{"formula": "potassium cadmium antimonide (KCdSb)", "sg": "P6₃/mmc, no. 194", "xc": "rSCAN", "computed minimum direct band gap [eV]": 0.458}
{"formula": "zinc-blende CdS", "case": "(111) in-plane biaxial strain of +1%", "xc": "DD-PBE0", "computed minimum direct band gap [eV]": 2.017, "measured": "unstrained CdS (zincblende, F-43m): band gap 2.4 eV (300 K, direct)"}
{"formula": "ordered Fr₃SeI₀.₅Br₀.₅", "sg": "P6̄m2, no. 187", "case": "(0001) in-plane biaxial strain of -1%", "xc": "DD-r2SCANH", "computed minimum direct band gap [eV]": 3.376}
{"formula": "Cd2Zn3S3Se2", "sg": "Imm2", "case": "+3% biaxial strain in the (010) plane", "xc": "DFT-HSE06", "computed minimum direct band gap [eV]": 1.974}
{"formula": "copper scandium aluminum telluride (CuSc₄AlTe₈)", "sg": "P4̄2m, no. 111", "case": "in the CuIn₄AlTe₈ lattice", "xc": "DFT-HSE06", "computed minimum direct band gap [eV]": 1.753}
{"formula": "SrO3", "sg": "Aea2", "case": "+4.5% shear strain between [100] and [010]", "xc": "M11", "computed minimum direct band gap [eV]": 10.19}
{"formula": "ordered Ga₀.₂Al₀.₈P", "sg": "I4̄, no. 82", "case": "(001) in-plane biaxial strain of +1.6%", "xc": "DD-RSH-CAM", "computed minimum direct band gap [eV]": 3.017}
{"formula": "ordered CdS₀.₂₅Se₀.₇₅", "sg": "Pm, no. 6", "case": "(001) in-plane biaxial strain of -0.8%", "xc": "DFT-PBEsol", "computed minimum direct band gap [eV]": 0.605}
{"formula": "magnesium zinc oxide (MgZn₂O₃)", "sg": "I4̄m2, no. 119", "case": "at a pressure of 6 GPa", "xc": "SCAN", "computed minimum direct band gap [eV]": 1.984, "measured": "MgZn2O3 (alloy, P63mc): band gap 3.99 eV (film, optical transmission)"}
{"formula": "LaSbO₄", "sg": "C2/c, no. 15", "xc": "DD-r2SCANH", "computed minimum direct band gap [eV]": 5.157}
{"formula": "ordered Cd₀.₈Zn₀.₂S", "sg": "I4̄m2, no. 119", "xc": "CAM-B3LYP", "computed minimum direct band gap [eV]": 4.823}
{"formula": "cesium potassium telluride (CsKTe)", "sg": "P4₂/mmc, no. 131", "xc": "DFT (LDA)", "computed minimum direct band gap [eV]": 1.605}
{"formula": "magnesium sulfide (MgS)", "sg": "R3m, no. 160", "xc": "HISS", "computed minimum direct band gap [eV]": 5.094}
{"formula": "CdBiSbF₈", "sg": "Cm, no. 8", "case": "in the MgBiSbF₈ lattice", "xc": "rVV10", "computed minimum direct band gap [eV]": 4.132}
{"formula": "Ba₂CuAgCd₂S₅", "sg": "Cm, no. 8", "case": "+2.25% biaxial strain parallel to (001), zero out-of-plane strain", "xc": "r2SCANh+SOC", "computed minimum direct band gap [eV]": 1.846, "E(ε) − E(0) [meV per atom]": 9.048, "average of the two in-plane principal stresses (tension taken as positive) [GPa]": 2.567}
{"formula": "Sn4GeTe5", "sg": "I4", "xc": "r2SCAN+rVV10", "computed minimum direct band gap [eV]": 0.664}